AgSe3 (P4/mmm); r2SCAN+D3(BJ); N(E) within ~0.2 eV of EF 0.415 states/eV per atom; Fermi velocity averaged over the Fermi surface 11.12 10⁵ m/s
Nb2Zr5N7 (C2/m); PET-OMAD-S (machine-learned potential) (remark: without LO-TO splitting); highest phonon wavenumber at q = 0 (without LO–TO splitting) 571 1/cm
SnIn2ZnO6 (R-3); PBE; average volume per atom 12.9 Å³ per atom
2H-AlP, uniaxial strain ∥ [1-100]: +1%; PBE; εs 10.5; vs experimental value: unstrained AlP (zincblende, F-43m): static permittivity = 9.9
NaCl-type SnSe; PET-MAD-S 1.6 (machine-learned potential); Voigt–Reuss–Hill shear modulus 25.98 GPa; Hill Young's modulus EH 66.52 GPa; C11 118.0 GPa; C12 16.65 GPa; C44 16.04 GPa; Poisson's ratio (Hill) 0.280; vs experimental value: SnSe (Pnma): shear modulus = 9.7 GPa (ultrasonic pulse echo), Poisson's ratio = 0.37 (ultrasonic pulse echo); SnSe (α, Pnma): Young's modulus = 39 GPa
CrVCdO4 (Cmcm); PBE+U; length of lattice vector a 6.008 Å; lattice constant b 9.093 Å; c lattice constant 6.941 Å
ZrTiPd2Sn2 (P-4m2), at 2 GPa; PBEsol; lowest Γ-point phonon frequency excluding acoustic modes (imaginary reported as negative) 102.7 1/cm
Sc7InN8 (C2/m); r2SCAN0; computed minimum vertical band gap 3.088 eV
LiNaO (F-43m); PBE; length of lattice vector a 5.207 Å; crystal density 2.161 g/cm³; average distance from each atom to its closest neighbor 2.255 Å
ZnHgCdSe3 (Imm2); PBE; ΔEf -0.52 eV per atom
KNaGa2O4 (P-1); PBEsol; conduction-band effective mass 0.30 mₑ
Al3Ag (P4/mmm); PBE; crystal density 4.679 g/cm³; average distance from each atom to its closest neighbor 2.860 Å; length of lattice vector a 2.885 Å; c lattice constant 8.050 Å; ⟨dNN⟩ (Ag site, 12-fold coordination) 2.864 Å
Ag2ClI (P3m1); revPBE+SOC; hole eff. mass (directional harmonic avg.) 0.448 mₑ
MnFe (Pm-3m), +1.5% uniaxial strain along [111]; WC; N(E) within ~0.2 eV of EF 1.138 states/eV per atom; Fermi velocity averaged over the Fermi surface 3.070 10⁵ m/s; near-EF spin polarization 53.10 %; largest on-site spin moment 1.634 μ_B
ordered Ge0.5Sn0.5S0.5Se0.5 (R3m), +2% equibiaxial strain in (0001), other strain components zero; HSE06; computed band gap 0.38 eV
NiCo3Si8 (Pmmm), (001) biaxial strain, ε = +3%; PET-OMAD-S (machine-learned potential); average volume per atom 13.0 Å³ per atom
R8 Ge, (0001) biaxial strain, ε = +1%; Tersoff (force field); strain energy 20.38 meV/atom; mean in-plane normal stress in the tension-positive convention 4.285 GPa
YLaH2O4 (Pm); PBE; average volume per atom 12.4 Å³ per atom
ordered Sn0.5Ge0.5 (P63/mmc); WC; N(E) within ~0.2 eV of EF 0.470 states/eV per atom; Fermi velocity averaged over the Fermi surface 10.36 10⁵ m/s; Voigt–Reuss–Hill shear modulus 15.18 GPa; Hill Young's modulus EH 41.78 GPa; relative energy vs. the P-3m1 polymorph 24.56 meV/atom; Poisson's ratio (Hill) 0.376
TaNb2ZrSi8 (C222), (001) biaxial strain, ε = +2.4%; PBE; average volume per atom 15.7 Å³ per atom
tetragonal TiPbO3, +1.6% uniaxial deformation along [001], cell otherwise fixed; revPBE; strain energy 0.210 meV/atom; σ_uniaxial (tensile > 0) 0.671 GPa
vacancy-ordered double perovskite Cs2TeCl6, (001) biaxial strain, ε = +1%; r2SCAN; lowest Γ-point phonon frequency excluding acoustic modes (imaginary reported as negative) 42.98 1/cm; mean clamped-ion dielectric constant 3.089; isotropically averaged refractive index n(λ → ∞) 1.758; birefringence (ne − no) 0.000
Ba (Im-3m); PBE; average volume per atom 63.5 Å³ per atom; vs experimental value: volume = 62.50 Å³/atom (5 K, diffraction)
Ba2TaSnO6 (P4/mmm); SevenNet-l3i5 (machine-learned potential); lowest Γ-point phonon frequency excluding acoustic modes (imaginary reported as negative) 78.12 1/cm
NbBi2NaO6 (P4mm); r2SCAN (remark: doubtful: it includes the strain energy of another functional's geometry); ΔEf -1.90 eV per atom
CsLu2CAs (P4mm); PBE; average volume per atom 33.2 Å³ per atom
MoNbCN (Pmm2); PBEsol (remark: doubtful: it includes the strain energy of another functional's geometry); total energy with respect to the P3m1 configuration with 25% unlike-atom pairs 7.978 meV/atom
GePbCSn (Pmm2); LDA; N(E) within ~0.2 eV of EF 0.380 states/eV per atom; Fermi velocity averaged over the Fermi surface 5.983 10⁵ m/s
PdCo (Pm-3m); r2SCAN+rVV10; N(E) within ~0.2 eV of EF 0.750 states/eV per atom; near-EF spin polarization -77.43 %; largest on-site spin moment 2.190 μ_B; vs experimental value: PdCo (phase not stated): ordered moment = 1.97 μB (for Co, neutron diffraction)
FeAs (P63/mmc); PBEsol; ΔEf -0.21 eV per atom; vs experimental value: FeAs (westerveldite, Pnma): formation enthalpy = -43.51 kJ/mol (298.15 K)
NiCoW2 (P4/mmm); PET-OMat-S (machine-learned potential) (remark: not the ground state); average volume per atom 13.5 Å³ per atom
TlF (Fm-3m); rVV10; conduction-band effective mass 0.27 mₑ